DFT results

Crystal  Space group  System  Theory  Remark  Result  lab value
LuAuSi  P-6m2  uniaxially strained by +1.5% along [0001]  r2SCAN meta-GGA  -  volume 19.2 Å³/atom  unstrained LuAuSi (P-6m2): volume = 18.79 Å³/atom (diffraction)
Pb2TiSnO6  P4/mmm  -  TPSS  doubtful: it includes the strain energy of another functional's geometry  formation energy -1.94 eV/atom  -